Computed values

- hexagonal TaNiZn (space group P-62m, No. 189): r2SCAN meta-GGA cell volume per atom 14 Å3/atom
- monoclinic ZnGa4Al2 (space group P21/m, No. 11): r2SCAN meta-GGA cell volume per atom 18 Å3/atom
- trigonal Sn2I3Br (space group P-3m1, No. 164): r²SCAN+rVV10 cell volume per atom 39 Å3/atom
- tetragonal La6Co13Tl (space group I4/mcm, No. 140): r2SCAN meta-GGA cell volume per atom 19 Å3/atom
- hexagonal Hf3Co2Zn3 (space group P-62m, No. 189): r2SCAN meta-GGA cell volume per atom 16 Å3/atom
- WPt3Cu2 (space group P4/mmm): r2SCAN meta-GGA cell volume per atom 14 Å3/atom
- orthorhombic Sc3Ag2C (space group Cmmm, No. 65): r2SCAN meta-GGA cell volume per atom 18 Å3/atom
- hexagonal BaRh2In9 (space group P6/mmm, No. 191): r2SCAN meta-GGA cell volume per atom 25 Å3/atom
- monoclinic BaYF5 (space group P21/m, No. 11): r2SCAN meta-GGA cell volume per atom 16 Å3/atom
- monoclinic TaAlGe (space group C2/c, No. 15): r2SCAN meta-GGA cell volume per atom 16 Å3/atom
- Tl3Np2VSe6 (space group C2/m): r²SCAN+rVV10 cell volume per atom 28 Å3/atom
- orthorhombic Cu9Ta16O48 (space group Fmmm, No. 69): r2SCAN meta-GGA cell volume per atom 12 Å3/atom
- townendite (Na8ZrSi6O18): r2SCAN meta-GGA cell volume per atom 12 Å3/atom
- tetragonal AgAuZn2 (space group P4/mmm, No. 123): r2SCAN meta-GGA cell volume per atom 16 Å3/atom; vs lab value: AgAuZn2 (Fm-3m): volume 15.60 Å³/atom (diffraction)
- monoclinic C6H24F6N2O2Sn (space group C2/m, No. 12): r²SCAN+rVV10 cell volume per atom 9 Å3/atom
- monoclinic PbSeO3 (space group P21/c, No. 14): r2SCAN meta-GGA cell volume per atom 16 Å3/atom; vs lab value: volume 15.87 Å³/atom (diffraction)
- tetragonal Ni15IrZn4 (space group P4/mmm, No. 123): r2SCAN meta-GGA cell volume per atom 11 Å3/atom
- hexagonal Mo5Ge3C (space group P63/mcm, No. 193): r2SCAN meta-GGA cell volume per atom 14 Å3/atom
- WMn3Ni12 (space group P4/mmm): r2SCAN meta-GGA cell volume per atom 11 Å3/atom
- tetragonal YAg2Sn2 (space group P4/nmm, No. 129): r2SCAN meta-GGA cell volume per atom 24 Å3/atom
- rhombohedral PdPt3Se8 (space group R-3m, No. 166): r²SCAN+rVV10 cell volume per atom 23 Å3/atom
- Pt6InGe (space group P4/mmm): r2SCAN meta-GGA cell volume per atom 16 Å3/atom
- monoclinic Rb2KUF6 (space group P21/c, No. 14): r²SCAN+U cell volume per atom 21 Å3/atom
- rhombohedral Tl2DyGaI6 (space group R3, No. 146): r²SCAN+rVV10 cell volume per atom 42 Å3/atom
- Zr6Fe2Zn (space group Immm): r2SCAN meta-GGA cell volume per atom 20 Å3/atom
- Co6Ni5Pt (space group Immm): r2SCAN meta-GGA cell volume per atom 11 Å3/atom
- tetragonal FeNi5As (space group P4/mmm, No. 123): r2SCAN meta-GGA cell volume per atom 12 Å3/atom
- triclinic K2VSe2S (space group P-1, No. 2): r²SCAN+rVV10 cell volume per atom 29 Å3/atom
- trigonal CsRb2H3 (space group P-3m1, No. 164): r²SCAN+rVV10 cell volume per atom 28 Å3/atom
- ZrCr3Ge2 (space group P63/mmc): r2SCAN meta-GGA cell volume per atom 16 Å3/atom
- monoclinic ZrTi2Ni2Pd2As4 (space group Pm, No. 6): r2SCAN meta-GGA cell volume per atom 16 Å3/atom
- rhombohedral BaAu4In2Al (space group R-3m, No. 166): r2SCAN meta-GGA cell volume per atom 23 Å3/atom